wurtzite ZnO (P63mc), -1% biaxial strain in the (10-10) plane by LDA => frequency of the lowest Γ-point optical mode (negative values denote imaginary frequencies) 84.47 cm⁻¹
2-manganese tetraphosphide by r2SCAN+rVV10 => cell volume per atom 14 Å³ per atom; vs lab value: volume = 14.61 Å³/atom (diffraction)
monoclinic AlInAu₂S₂Se₂ (C2) by PET-OMat-S (machine-learned potential) => formation enthalpy -0.4 eV atom⁻¹
orthorhombic Ni₂Nb (Immm) by GGA-PBEsol (remark: without LO-TO splitting) => highest phonon wavenumber at q = 0 (without LO–TO splitting) 244 cm⁻¹
tetragonal In₂GeTe (I4̄2d), +1.6% equibiaxial strain in (001) by SG4 => frequency of the lowest Γ-point optical mode (negative values denote imaginary frequencies) 35.99 cm⁻¹
monoclinic CuAu₂FrSe₂ (C2/m) by r²SCAN => frequency of the lowest Γ-point optical mode (negative values denote imaginary frequencies) 34.80 cm⁻¹, direction-averaged optical dielectric constant 5.304, isotropically averaged refractive index n(λ → ∞) 2.303
Mg3BN3 (P63/mmc), -0.8% biaxial strain in the (10-10) plane by mBJ => theoretical lowest direct bandgap 2.421 eV
CaLa2ZrO6 (R3), on the lattice of SrLa2ZrO6 by optB86b-vdW => theoretical electronic band gap 4.2 eV
trigonal dititanium nitride (P3̄m1), +1.2% [112̄0]/[11̄00] shear strain by HSE => theoretical electronic band gap 0.0 eV
cubic RhRuMnHf (F4̄3m) by SCAN => total magnetic moment per atom 1.1 μB/atom
D019 GaFe₃ by GGA-PBEsol => cell volume per atom 12 Å³ per atom; vs lab value: GaFe3 (Pm-3m): volume = 12.45 Å³/atom (diffraction)
Ba2AlTaO6 (Fm-3m) by GGA-PBEsol => electron effective mass 0.84 m_0